First-principles data

Q: What does DFT-PBE give for intermetallic La<sub>2</sub>Co<sub>2</sub>Al in P4/mbm, #127?
A: The a is 7.073 Å and the lattice constant c is 4.169 Å.

Task: estimate the DFT-PBE result for the indium gallium aluminum phosphide In<sub>2</sub>GaAlP<sub>4</sub> in R3m, #160 (uniaxial [11-20] strain of -1.2%).
Answer: a 4.050 Å, lattice constant c 39.87 Å, calculated density 3.991 g/cm³, average nearest-neighbor distance ⟨d<sub>NN</sub>⟩ 2.425 Å, minimum first-shell distance around In 2.518 Å and maximum distance from In to its first-shell neighbors 2.580 Å

Q: What does DFT-PBE give for the iron aluminum oxide Fe<sub>3</sub>AlO<sub>6</sub> in R3, #146 (uniaxial [0001] strain of -0.8%)?
A: The a is 4.985 Å, the lattice constant c is 13.60 Å, the calculated density is 4.943 g/cm³, the average nearest-neighbor distance ⟨d<sub>NN</sub>⟩ is 1.912 Å, the minimum first-shell distance around Al is 1.884 Å and the maximum distance from Al to its first-shell neighbors is 1.980 Å.

When unstrained NbNaO3 (orthorhombic, Pbcm) is measured, the density is 4.55 g/cm³.
Q: What does DFT-PBEsol give for T1-phase NbNaO<sub>3</sub> ((001) in-plane biaxial strain of -3%)?
A: The a is 7.489 Å, the b is 7.572 Å, the lattice constant c is 7.929 Å, the calculated density is 4.842 g/cm³, the average nearest-neighbor distance ⟨d<sub>NN</sub>⟩ is 2.042 Å and the minimum first-shell distance around Nb is 1.948 Å.

Task: estimate the PBE+D3(BJ) result for ordered W<sub>0.5</sub>Mo<sub>0.5</sub>Se<sub>3</sub> in Pmma, #51.
Answer: a 9.241 Å, b 9.203 Å, lattice constant c 6.036 Å, calculated density 4.876 g/cm³, average nearest-neighbor distance ⟨d<sub>NN</sub>⟩ 2.345 Å and minimum first-shell distance around Mo 2.245 Å

Q: What does DFT-PBE give for ordered Hf<sub>0.5</sub>Ti<sub>0.5</sub>Si in P2<sub>1</sub>/m, #11 ((100) in-plane biaxial strain of +3%)?
A: The a is 5.067 Å, the b is 3.830 Å, the lattice constant c is 6.963 Å, the calculated density is 6.943 g/cm³, the average nearest-neighbor distance ⟨d<sub>NN</sub>⟩ is 2.569 Å and the minimum first-shell distance around Si is 2.463 Å.

In the lab, AlF3 (R-3c) shows a = 4.92, c = 12.48 Å (D0_14) and a density of 3.18 g/cm³.
Q: What does DFT-PBE give for alpha-AlF<sub>3</sub> in R-3c, #167?
A: The a is 5.052 Å, the lattice constant c is 12.61 Å, the calculated density is 3.001 g/cm³, the average nearest-neighbor distance ⟨d<sub>NN</sub>⟩ is 1.822 Å, the minimum first-shell distance around Al is 1.822 Å and the maximum distance from Al to its first-shell neighbors is 1.822 Å.

Q: What does DFT-PBE give for intermetallic Ti<sub>6</sub>Fe<sub>7</sub>Al<sub>16</sub> in Immm, #71?
A: The a is 8.359 Å, the b is 8.368 Å and the lattice constant c is 11.85 Å.

When unstrained SiO2 (P43212) is measured, a = 4.969, c = 6.926 Å (powder, 303 K, diffraction). When unstrained SiO2 (cristobalite, tetragonal, P41212) is measured, the density is 2.3 g/cm³.
Q: What does DFT (LDA) give for α-cristobalite SiO2 in P41212 (+2% biaxial strain in the (110) plane)?
A: The a is 4.990 Å, the lattice constant c is 6.979 Å, the calculated density is 2.296 g/cm³, the average nearest-neighbor distance ⟨d<sub>NN</sub>⟩ is 1.609 Å, the minimum first-shell distance around O is 1.609 Å and the maximum distance from O to its first-shell neighbors is 1.610 Å.

Task: estimate the PBE+D3(BJ) result for TaWSe<sub>3</sub>Te in P3m1, #156 (uniaxial [11-20] strain of -0.8%).
Answer: a 3.394 Å, lattice constant c 13.00 Å, calculated density 9.391 g/cm³, average nearest-neighbor distance ⟨d<sub>NN</sub>⟩ 2.593 Å, minimum first-shell distance around Se 2.552 Å and maximum distance from Se to its first-shell neighbors 2.573 Å

Experiment gives unstrained TlPd3 (D023, I4/mmm) a = 4.117, c = 15.274 Å.
Task: estimate the DFT-PBEsol result for ZrAl3-type TlPd<sub>3</sub> ((110) in-plane biaxial strain of +1%).
Answer: a 4.099 Å, lattice constant c 15.48 Å, calculated density 13.37 g/cm³, average nearest-neighbor distance ⟨d<sub>NN</sub>⟩ 2.814 Å, minimum first-shell distance around Pd 2.810 Å and maximum distance from Pd to its first-shell neighbors 2.929 Å

Task: estimate the DFT-PBE result for the silver vanadium phosphide Ag<sub>3</sub>V<sub>5</sub>P<sub>6</sub> in I-43m, #217.
Answer: a 10.13 Å

Task: estimate the PBE+U result for CoY<sub>2</sub>AsO<sub>7</sub> in Imma, #74.
Answer: a 6.979 Å, b 7.245 Å and lattice constant c 10.06 Å

Task: estimate the DFT-PBE result for the lithium bismuth oxide LiBiO<sub>2</sub> in R-3m, #166.
Answer: a 3.468 Å, lattice constant c 15.88 Å, calculated density 7.464 g/cm³ and average nearest-neighbor distance ⟨d<sub>NN</sub>⟩ 2.389 Å

Q: What does r2SCAN+D3(BJ) give for the magnesium tin oxide MgSnO<sub>2</sub> in Imma, #74 (uniaxial [010] strain of -3.6%)?
A: The a is 5.443 Å, the b is 5.325 Å, the lattice constant c is 8.910 Å, the calculated density is 4.501 g/cm³, the average nearest-neighbor distance ⟨d<sub>NN</sub>⟩ is 2.019 Å and the minimum first-shell distance around Mg is 1.967 Å.

Q: What does DFT-r2SCAN give for intermetallic TiVGa<sub>5</sub> in Pmc2<sub>1</sub>, #26 ((010) in-plane biaxial strain of +1%)?
A: The a is 2.749 Å, the b is 8.946 Å, the lattice constant c is 9.090 Å, the calculated density is 6.647 g/cm³, the average nearest-neighbor distance ⟨d<sub>NN</sub>⟩ is 2.670 Å and the minimum first-shell distance around V is 2.648 Å.

Experimentally, unstrained SnO2 (cassiterite, P42/mnm) has a = 4.73, c = 3.18 Å and a density of 7 g/cm³ (synthetic).
Task: estimate the DFT-PBEsol result for rutile SnO2 in P42/mnm (+3% uniaxial strain along [001]).
Answer: a 4.718 Å, lattice constant c 3.308 Å, calculated density 6.797 g/cm³, average nearest-neighbor distance ⟨d<sub>NN</sub>⟩ 2.050 Å, minimum first-shell distance around Sn 2.050 Å and maximum distance from Sn to its first-shell neighbors 2.095 Å

Q: What does DFT-r2SCAN give for Ti<sub>5</sub>NbC<sub>2</sub>N<sub>2</sub> in C2, #5 ((001) in-plane biaxial strain of -2%)?
A: The a is 8.924 Å, the b is 5.185 Å, the lattice constant c is 5.786 Å, the calculated density is 5.574 g/cm³, the average nearest-neighbor distance ⟨d<sub>NN</sub>⟩ is 2.082 Å and the minimum first-shell distance around N is 2.072 Å.

When unstrained VN (cubic, Fm-3m) is measured, the density is 6.04 g/cm³.
Task: estimate the DFT-r2SCAN result for VN in P63/mmc (-3% biaxial strain in the (0001) plane).
Answer: a 2.666 Å, lattice constant c 5.341 Å, calculated density 6.559 g/cm³, average nearest-neighbor distance ⟨d<sub>NN</sub>⟩ 2.038 Å, minimum first-shell distance around V 2.038 Å and maximum distance from V to its first-shell neighbors 2.038 Å

Task: estimate the DFT-PBEsol result for InBSb<sub>2</sub> in P3m1, #156 (under an applied pressure of 3 GPa).
Answer: a 3.948 Å, lattice constant c 7.108 Å, calculated density 6.387 g/cm³, average nearest-neighbor distance ⟨d<sub>NN</sub>⟩ 2.395 Å, minimum first-shell distance around Sb 2.253 Å and maximum distance from Sb to its first-shell neighbors 2.370 Å

Experimentally, HgSe (F-43m) has a = 6.085 Å (tiemannite, synthetic, X-ray diffraction) and a density of 8.239 g/cm³ (sphalerite, 298 K, X-ray density).
Task: estimate the DFT-PBE result for zinc blende HgSe.
Answer: a 6.260 Å, calculated density 7.568 g/cm³, average nearest-neighbor distance ⟨d<sub>NN</sub>⟩ 2.711 Å, minimum first-shell distance around Hg 2.711 Å and maximum distance from Hg to its first-shell neighbors 2.711 Å

As measured, HFeO2 (Pnma) has a = 9.913, b = 3.013, c = 4.58 Å (298 K, diffraction, on the paper's own axes). As measured, unstrained HFeO2 (goethite, Pnma) has a density of 4.28 g/cm³ (specific gravity).
Q: What does DFT-PBE give for goethite (HFeO2) in Pnma (+3% biaxial strain in the (010) plane)?
A: The a is 10.32 Å, the b is 2.977 Å, the lattice constant c is 4.795 Å, the calculated density is 4.008 g/cm³, the average nearest-neighbor distance ⟨d<sub>NN</sub>⟩ is 1.441 Å and the minimum first-shell distance around H is 0.985 Å.

When CuTi (P4/nmm) is measured, a = 3.107, c = 5.919 Å (γ, B11). When CuTi (amorphous) is measured, the density is 6.25 g/cm³.
Q: What does DFT-PBE give for gamma-CuTi in P4/nmm, #129?
A: The a is 3.123 Å, the lattice constant c is 5.925 Å, the calculated density is 6.403 g/cm³, the average nearest-neighbor distance ⟨d<sub>NN</sub>⟩ is 2.606 Å, the minimum first-shell distance around Ti is 2.645 Å and the maximum distance from Ti to its first-shell neighbors is 3.161 Å.

Q: What does DFT-PBEsol give for ordered Si<sub>3.5</sub>Ge<sub>1.5</sub>C<sub>2</sub> in Imm2, #44 ((001) in-plane biaxial strain of -2.4%)?
A: The a is 3.110 Å, the b is 24.50 Å, the lattice constant c is 4.933 Å, the calculated density is 4.087 g/cm³, the average nearest-neighbor distance ⟨d<sub>NN</sub>⟩ is 1.992 Å and the minimum first-shell distance around C is 1.888 Å.

Task: estimate the PBE+D3(BJ) result for AuVO2 in R-3m (+0.75% uniaxial strain along [0001]).
Answer: a 2.812 Å, calculated density 8.668 g/cm³, average nearest-neighbor distance ⟨d<sub>NN</sub>⟩ 2.151 Å, minimum first-shell distance around O 1.931 Å, maximum distance from O to its first-shell neighbors 1.931 Å and average transverse strain -0.028 %

Task: estimate the DFT-PBEsol result for intermetallic Ni<sub>3</sub>Sn<sub>2</sub>Bi<sub>2</sub> in Cm, #8 (under an applied pressure of 9 GPa).
Answer: a 12.10 Å, b 4.021 Å, lattice constant c 5.247 Å, calculated density 11.22 g/cm³, average nearest-neighbor distance ⟨d<sub>NN</sub>⟩ 2.560 Å and minimum first-shell distance around Bi 2.573 Å

Task: estimate the PBE+U result for Co<sub>2</sub>CdAs<sub>2</sub>O<sub>8</sub> in Fddd, #70.
Answer: a 6.779 Å, b 12.62 Å and lattice constant c 16.29 Å

Q: What does rev-vdW-DF2 give for ordered Ge<sub>0.5</sub>Si<sub>0.5</sub>C in P-6m2, #187 (under an applied pressure of 6 GPa)?
A: The a is 3.147 Å, the lattice constant c is 6.130 Å, the calculated density is 3.939 g/cm³, the average nearest-neighbor distance ⟨d<sub>NN</sub>⟩ is 1.817 Å, the minimum first-shell distance around Ge is 1.817 Å and the maximum distance from Ge to its first-shell neighbors is 1.817 Å.

Q: What does DFT-PBEsol give for Ni3Fe in R-3m?
A: The a is 2.460 Å, the lattice constant c is 24.19 Å, the calculated density is 9.115 g/cm³ and the average nearest-neighbor distance ⟨d<sub>NN</sub>⟩ is 2.460 Å.

Q: What does DFT-PBE give for the indium gallium aluminum nitride In<sub>2</sub>GaAlN<sub>4</sub> in I-4, #82?
A: The a is 4.783 Å, the lattice constant c is 9.374 Å, the calculated density is 5.922 g/cm³ and the average nearest-neighbor distance ⟨d<sub>NN</sub>⟩ is 1.988 Å.

Task: estimate the DFT (LDA) result for ordered Sn<sub>0.5</sub>Ge<sub>0.5</sub>Te in Cm, #8.
Answer: a 7.465 Å, b 4.272 Å, lattice constant c 7.431 Å, calculated density 6.634 g/cm³, average nearest-neighbor distance ⟨d<sub>NN</sub>⟩ 2.901 Å and β (conventional cell) 109.3 deg

Q: What does DFT-PBEsol give for Al<sub>2</sub>NP in P3m1, #156 ((0001) in-plane biaxial strain of -2.4%)?
A: The a is 3.377 Å, the calculated density is 2.841 g/cm³, the average nearest-neighbor distance ⟨d<sub>NN</sub>⟩ is 2.012 Å, the maximum distance from N to its first-shell neighbors is 2.013 Å and the out-of-plane strain normal to (0001) is 1.559 %.